Calculated properties

GFN1-xTB (tight binding) gives InGa2N3 (space group No. 44) ((100)-plane biaxial strain: +2%) an average volume per atom of 14.5 Å3/atom.

rVV10 gives Zn2SnSe4 (space group I-4) an average volume per atom of 26.4 Å3/atom.

HSE06 gives PtPdZn (space group No. 107) an average volume per atom of 14.4 Å3/atom.

GGA-PBEsol predicts that W3Mo6Mn2Cr (space group Imm2) has an average volume per atom of 14.3 Å3/atom.

r²SCAN gives In4P3N (space group No. 215) an average volume per atom of 22.9 Å3/atom.

PET-OMat-S (machine-learned potential) gives TiIr (space group Cmmm) an average volume per atom of 15.1 Å3/atom. In experiments on TiIr (P4/mmm), the volume is 14.74 Å³/atom (diffraction).

GGA-PBEsol predicts that InSnSb (space group No. 156) has an average volume per atom of 28.4 Å3/atom.

GGA-PBEsol predicts that Sr2ZrTiO6 (space group No. 12) ((001)-plane biaxial strain: -0.8%) has an average volume per atom of 12.6 Å3/atom.

GGA-PBEsol predicts that CoPt3Al4 (space group No. 146) (at 3 GPa) has an average volume per atom of 13.6 Å3/atom.

rev-vdW-DF2 predicts that BaAu2PbTe4 (space group No. 23) has an average volume per atom of 35.0 Å3/atom.

GFN1-xTB (tight binding) predicts that β-Cu2HgI4 (space group I-42m) has an average volume per atom of 33.5 Å3/atom. In the lab, Cu2HgI4 (I-42m) shows a volume of 32.45 Å³/atom (diffraction).

HSE06 gives Pt2AuHg3 (space group P4/mmm) (at 3 GPa) an average volume per atom of 17.8 Å3/atom.

GAM predicts that Nb4Mo3Pt (space group No. 47) ((001)-plane biaxial strain: +3%) has an average volume per atom of 17.4 Å3/atom.

HSE06 predicts that Cd4SbAsI2 (space group No. 82) has an average volume per atom of 36.5 Å3/atom.

LDA gives In2PbGeTe2 (space group No. 8) an average volume per atom of 33.1 Å3/atom.

r²SCAN gives Sc4AsSbBi2 (space group P2/m) an average volume per atom of 25.0 Å3/atom.

r²SCAN gives MgCd4S2Se3 (space group No. 160) an average volume per atom of 26.9 Å3/atom.

GGA-PBEsol gives TiRhSi (space group No. 62) an average volume per atom of 14.1 Å3/atom.

MACE-MPA-0 (machine-learned potential) predicts that MoW2Mn6Pt3 (space group C2/m) has an average volume per atom of 13.9 Å3/atom.

r²SCAN+SOC predicts that BaLaAgS3 (space group Cmcm) (-3% uniaxial strain along [001]) has an average volume per atom of 26.0 Å3/atom.

SevenNet-0 (machine-learned potential) gives Cr3Ge (space group No. 221) an average volume per atom of 12.2 Å3/atom.

rVV10 predicts that SrPbZn2O2S2 (space group No. 156) has an average volume per atom of 19.8 Å3/atom.

GGA-PBEsol predicts that Mg2OsRuO8 (space group No. 3) (remark: doubtful) has an average volume per atom of 10.8 Å3/atom.

r²SCAN gives hcp tin (space group No. 194) an average volume per atom of 26.9 Å3/atom. Experimentally, Sn (I41/amd) has a volume of 27.06 Å³/atom (298 K, diffraction).